formula & space group & system & functional & remark & result & expt. \\
\hline
PtS2 & P-3m1 & - & GFN1-xTB (tight binding) & - & softest optical mode frequency at q = 0 (negative if unstable) -182.0 cm^-1 & - \\
Al$_4$As$_3$Sb & Cm, no. 8 & - & r2SCAN+D3(BJ) & - & orientationally averaged effective hole mass (harmonic average) 0.246 m0 & - \\
Ba$_2$LaAsO$_6$ & Fm$\bar{3}$m, no. 225 & - & SevenNet-0 (machine-learned potential) & - & softest optical mode frequency at q = 0 (negative if unstable) 82.20 cm^-1 & - \\
Al$_2$PAs & R3m, no. 160 & -1.2% isotropic strain within the (0001) plane & DFT-PBE & - & unit cell dimension a 3.924 angstrom; cell parameter along the c axis 19.58 angstrom; density 3.050 g/cm^3; average nearest-neighbor distance ⟨d$_{NN}$⟩ 2.400 angstrom; d$_{min}$(As–first shell) 2.435 angstrom; maximum first-shell As–neighbour separation r$_{max}$ 2.475 angstrom & - \\
half-Heusler YNiBi & F$\bar{4}$3m, no. 216 & -3% isotropic strain within the (001) plane & revPBE & - & strain energy 26.93 meV per atom; mean in-plane stress σ$_∥$ (positive = tensile) -6.638 GPa & - \\
Al4Te2SeS & - & sheet & DFT-r2SCAN & doubtful & EA 3.7 eV & - \\
Mg$_2$Cd$_4$S$_3$Se$_3$ & P3m1, no. 156 & pressurized to 8 GPa & GLLB-SC & - & orientationally averaged effective hole mass (harmonic average) 0.488 m0 & - \\
Sn$_2$GeSiO$_8$ & Pm, no. 6 & - & r2SCAN+rVV10 & - & orientationally averaged effective hole mass (harmonic average) 1.600 m0 & - \\
CrZrCN & R3m, no. 160 & - & DFT-PBE & not the ground state & net magnetic moment μ 0.6 Bohr magnetons per atom & - \\
SrZnSi$_3$ & I4mm, no. 107 & - & DFT-r2SCAN & - & cell volume per atom 19 Å³ per atom & - \\
Ga$_4$PN$_3$ & P$\bar{4}$3m, no. 215 & - & DFT-PBEsol & doubtful & isotropic shear modulus μ (Hill approximation) 77.01 GPa; isotropic Young's modulus in the Voigt–Reuss–Hill (VRH) scheme 196.6 GPa; elastic stiffness c11 213.9 GPa; elastic stiffness c12 112.7 GPa; elastic stiffness c44 102.1 GPa; ν (Hill average) 0.276 & - \\
2H-tin disulfide & - & -2.4% equibiaxial strain in (0001), other strain components zero & GW (G0W0@PBE) & - & calculated band gap E$_g$ 2.1 eV & unstrained SnS2 (CdI2 type, P-3m1): band gap 2.22 eV (single crystal, 300 K, indirect, allowed transitions, optical absorption) \\
GaB5N4P2 & Amm2 & at 1 GPa & PBE0@PBE & - & calculated band gap E$_g$ 1.6 eV & - \\
IrRhAl & P3m1, no. 156 & - & MACE-MPA-0 (machine-learned potential) & - & elastic stiffness c44 81.36 GPa; ν (Hill average) 0.309; longitudinal sound speed in the polycrystalline material 5.271 km s⁻¹; transverse elastic wave velocity in the polycrystal 2.768 km s⁻¹; Debye temperature from elastic wave velocities 381.5 K & - \\
Ga3AlN2As2 & P3m1 & - & LDA (VWN) & - & DOS within ~0.2 eV of E$_F$ 0.128 states/eV per atom & - \\
Ga$_2$AlAs$_2$Sb & P3m1, no. 156 & - & DFT (LDA) & - & enthalpy of formation -0.3 eV per atom & - \\
CuAu-type NbIr & - & - & DFT-r2SCAN & - & cell volume per atom 16 Å³ per atom & volume 15.68 Å³/atom (diffraction) \\
VWMoSi6 & Fmm2 & +4.5% shear strain between [100] and [010] & PET-MAD-S 1.6 (machine-learned potential) & - & strain energy 17.44 meV per atom; shear stress σ$_s$ 9.458 GPa & - \\
Ta$_5$NbN$_6$ & Imm2, no. 44 & +1.6% isotropic strain within the (001) plane & DFT-PBE & - & maximum first-shell Nb–neighbour separation r$_{max}$ 2.073 angstrom; ε$_⊥$ (normal to the (001) plane) -1.101 % & - \\
BeHg2Cd2Te5 & R3m & - & PET-OMAD-S (machine-learned potential) & - & softest optical mode frequency at q = 0 (negative if unstable) 16.02 cm^-1 & - \\
In$_2$GaAl$_2$P$_5$ & R3m, no. 160 & - & DFT-PBEsol & - & softest optical mode frequency at q = 0 (negative if unstable) 43.38 cm^-1 & - \\
In$_2$PAs & Pmn2$_1$, no. 31 & +0.5% uniaxial deformation along [100] & DFT-PBE & - & calculated band gap E$_g$ 0.0 eV & - \\
La$_2$RuAlO$_6$ & P4/mmm, no. 123 & - & DFT-PBEsol & - & density 7.281 g/cm^3; average nearest-neighbor distance ⟨d$_{NN}$⟩ 2.059 angstrom; unit cell dimension a 3.856 angstrom; cell parameter along the c axis 7.699 angstrom; average distance from the Ru site to its 6 nearest neighbors 1.954 angstrom & - \\
Pb$_2$TiSnO$_6$ & P4/mmm, no. 123 & - & PBE0 & - & calculated direct gap E$_g$,dir 3.774 eV & - \\